Computed values

Within GFN1-xTB (tight binding), SiGe5C6 in P31m is found to have an estimated Vickers hardness (empirical correlation) of 17.15 GPa, an aggregate compressional wave velocity V_P of 7.799 km/s, a S-wave velocity of the polycrystalline material of 4.650 km/s and a Debye temperature from elastic constants of 665.6 K.

GaBAl2N2P2 in Pm was studied in DFT-PBEsol, where its estimated Vickers hardness (empirical correlation) equals 11.05 GPa, its aggregate compressional wave velocity V_P equals 8.236 km/s, its S-wave velocity of the polycrystalline material equals 4.555 km/s and its Debye temperature from elastic constants equals 639.1 K.

In experiments on Ge3N4 (Fd-3m), the Vickers hardness is 28 GPa (load 1 N). Ge₃N₄ in I4̄3d, cubic was studied in PET-OMat-S+D3(BJ) (machine-learned potential), where its estimated Vickers hardness (empirical correlation) equals 14.59 GPa, its aggregate compressional wave velocity V_P equals 7.447 km/s, its S-wave velocity of the polycrystalline material equals 4.122 km/s and its Debye temperature from elastic constants equals 607.0 K.

Ga₄P₂SbAs in I4̄, tetragonal was studied in DFT (LDA), where its estimated Vickers hardness (empirical correlation) equals 7.129 GPa, its aggregate compressional wave velocity V_P equals 5.240 km/s, its S-wave velocity of the polycrystalline material equals 3.060 km/s and its Debye temperature from elastic constants equals 359.9 K.

Al2InGa3AsN5 in P3 was studied in DFT-PBEsol, where its estimated Vickers hardness (empirical correlation) equals 12.22 GPa, its aggregate compressional wave velocity V_P equals 6.875 km/s, its S-wave velocity of the polycrystalline material equals 3.831 km/s and its Debye temperature from elastic constants equals 538.4 K.

Within DFT-PBEsol, In₂GaAl₃P₆ in P31m, trigonal is found to have an estimated Vickers hardness (empirical correlation) of 6.105 GPa, an aggregate compressional wave velocity V_P of 6.106 km/s, a S-wave velocity of the polycrystalline material of 3.362 km/s and a Debye temperature from elastic constants of 398.7 K.

Within DFT-PBEsol, Sn₃SiC₄ in P4̄3m, cubic is found to have an estimated Vickers hardness (empirical correlation) of 15.39 GPa, an aggregate compressional wave velocity V_P of 6.802 km/s, a S-wave velocity of the polycrystalline material of 4.035 km/s and a Debye temperature from elastic constants of 547.7 K.

Si₃Ge₅ in P4̄3m, cubic was studied in PET-OMat-S (machine-learned potential), where its estimated Vickers hardness (empirical correlation) equals 7.647 GPa, its aggregate compressional wave velocity V_P equals 5.732 km/s, its S-wave velocity of the polycrystalline material equals 3.494 km/s and its Debye temperature from elastic constants equals 407.7 K.

Ga₆PN₅ in P31m, trigonal was studied in DFT-r2SCAN, where its estimated Vickers hardness (empirical correlation) equals 14.77 GPa, its aggregate compressional wave velocity V_P equals 7.232 km/s, its S-wave velocity of the polycrystalline material equals 4.143 km/s and its Debye temperature from elastic constants equals 588.7 K.

Within DFT-PBE, Ga3BP4 in P-43m is found to have an estimated Vickers hardness (empirical correlation) of 9.461 GPa, an aggregate compressional wave velocity V_P of 6.693 km/s, a S-wave velocity of the polycrystalline material of 4.008 km/s and a Debye temperature from elastic constants of 501.0 K.

Within DFT-PBE, Al₃Ga₃As₄Sb₂ in Cm, monoclinic is found to have an estimated Vickers hardness (empirical correlation) of 5.403 GPa, an aggregate compressional wave velocity V_P of 4.833 km/s, a S-wave velocity of the polycrystalline material of 2.820 km/s and a Debye temperature from elastic constants of 315.8 K.

Within r2SCAN+D3(BJ), AlIn₃N₄ in P4̄3m, cubic is found to have an estimated Vickers hardness (empirical correlation) of 10.22 GPa, an aggregate compressional wave velocity V_P of 6.271 km/s, a S-wave velocity of the polycrystalline material of 3.270 km/s and a Debye temperature from elastic constants of 451.8 K.

InGa₂Al₃P₆ in Cm, monoclinic was studied in DFT-PBE, where its estimated Vickers hardness (empirical correlation) equals 6.819 GPa, its aggregate compressional wave velocity V_P equals 6.410 km/s, its S-wave velocity of the polycrystalline material equals 3.685 km/s and its Debye temperature from elastic constants equals 437.0 K.

Within DFT-PBE, Al₆As₂PSb₃ in Cm, monoclinic is found to have an estimated Vickers hardness (empirical correlation) of 5.133 GPa, an aggregate compressional wave velocity V_P of 5.255 km/s, a S-wave velocity of the polycrystalline material of 3.017 km/s and a Debye temperature from elastic constants of 335.8 K.

Within DFT-PBEsol, Al₂InGaSb₄ in P4̄2m, tetragonal is found to have an estimated Vickers hardness (empirical correlation) of 4.045 GPa, an aggregate compressional wave velocity V_P of 4.169 km/s, a S-wave velocity of the polycrystalline material of 2.324 km/s and a Debye temperature from elastic constants of 246.9 K.

Al4AsP3 in P-43m was studied in revPBE+D3(BJ), where its estimated Vickers hardness (empirical correlation) equals 6.865 GPa, its aggregate compressional wave velocity V_P equals 7.296 km/s, its S-wave velocity of the polycrystalline material equals 4.033 km/s and its Debye temperature from elastic constants equals 489.0 K.

Within DFT-PBEsol, In₃Al₃SbP₂As₃ in P31m, trigonal is found to have an estimated Vickers hardness (empirical correlation) of 4.741 GPa, an aggregate compressional wave velocity V_P of 4.832 km/s, a S-wave velocity of the polycrystalline material of 2.628 km/s and a Debye temperature from elastic constants of 297.0 K.

B₃PN₂ in Cmc2₁, orthorhombic was studied in GFN1-xTB (tight binding), where its estimated Vickers hardness (empirical correlation) equals 36.14 GPa, its aggregate compressional wave velocity V_P equals 13.48 km/s, its S-wave velocity of the polycrystalline material equals 8.552 km/s and its Debye temperature from elastic constants equals 1416 K.

Within r2SCAN+D3(BJ), AlGa₃N₄ in P4̄3m, cubic is found to have an estimated Vickers hardness (empirical correlation) of 17.44 GPa, an aggregate compressional wave velocity V_P of 8.130 km/s, a S-wave velocity of the polycrystalline material of 4.593 km/s and a Debye temperature from elastic constants of 682.3 K.

When Si3N4 (P63/m) is measured, the Vickers hardness is 20 GPa (load 5 N). When Si3N4 (phase not stated) is measured, the longitudinal speed of sound is 11 km/s (ceramic, 298 K, hot-pressed), the transverse speed of sound is 6.3 km/s and the Debye temperature is 1248 K. Within DFT-PBEsol, willemite-II Si₃N₄ in I4̄3d, cubic is found to have an estimated Vickers hardness (empirical correlation) of 22.00 GPa, an aggregate compressional wave velocity V_P of 11.46 km/s, a S-wave velocity of the polycrystalline material of 6.485 km/s and a Debye temperature from elastic constants of 1010 K.

Within DFT-PBEsol, AlGa2B3N6 in Cm is found to have an estimated Vickers hardness (empirical correlation) of 20.92 GPa, an aggregate compressional wave velocity V_P of 9.653 km/s, a S-wave velocity of the polycrystalline material of 5.462 km/s and a Debye temperature from elastic constants of 888.6 K.

Within DFT-PBEsol, Ga₄Al₂P₃N₃ in C222, orthorhombic is found to have an estimated Vickers hardness (empirical correlation) of 10.38 GPa, an aggregate compressional wave velocity V_P of 7.064 km/s, a S-wave velocity of the polycrystalline material of 3.995 km/s and a Debye temperature from elastic constants of 536.0 K.

Si₆SnGe₅ in P31m, trigonal was studied in DFT-r2SCAN, where its estimated Vickers hardness (empirical correlation) equals 8.792 GPa, its aggregate compressional wave velocity V_P equals 6.238 km/s, its S-wave velocity of the polycrystalline material equals 3.791 km/s and its Debye temperature from elastic constants equals 443.6 K.

Within DFT (LDA), In2Al2As2SbP in Pm is found to have an estimated Vickers hardness (empirical correlation) of 5.103 GPa, an aggregate compressional wave velocity V_P of 4.802 km/s, a S-wave velocity of the polycrystalline material of 2.665 km/s and a Debye temperature from elastic constants of 300.0 K.